DFT results

| Compound | Symmetry | experimental value | Method | Formation energy per atom [eV per atom] |
|---|---|---|---|---|
| Al<sub>2</sub>CaGe<sub>2</sub> | P-3m1, trigonal | - | r²SCAN | -0.5 |
| AsCs<sub>5</sub>GeSb<sub>2</sub> | Pnma, orthorhombic | - | HSE06 | -0.4 |
| hafnium titanate | P-1, triclinic | HfTiO4 (orthorhombic alpha-PbO2 type, disordered, Pbcn): formation enthalpy -2034 kJ/mol (powder, 298 K, oxide-melt solution calorimetry with tabulated oxide enthalpies) | r2SCAN+rVV10 | -3.6 |
| Li<sub>6</sub>S<sub>2</sub>Te | P-3m1, trigonal | - | HSE06+D3 | -1.4 |
| CdTe<sub>2</sub>Zn | I-42d, tetragonal | - | r2SCAN+rVV10 | -0.5 |
| B<sub>2</sub>O<sub>12</sub>W<sub>3</sub> | P1, triclinic | - | r2SCAN+U | -2.3 |
| N<sub>3</sub>TaTi<sub>4</sub> | Cmcm, orthorhombic | - | r²SCAN | -1.5 |
| AlPd<sub>2</sub> | Fm-3m, cubic | - | PBEsol | -0.7 |
| Rh<sub>2</sub>Si<sub>2</sub>Sr | I4/mmm, tetragonal | - | r²SCAN | -1.0 |
| Cl<sub>6</sub>VW | P-31m, trigonal | - | r2SCAN+U+rVV10 | -1.2 |
| As<sub>3</sub>Hg<sub>2</sub>P | P2<sub>1</sub>, monoclinic | - | r²SCAN | 0.0 |
| S<sub>2</sub>SeSnSr | Pnma, orthorhombic | - | HSE06+D3 | -1.3 |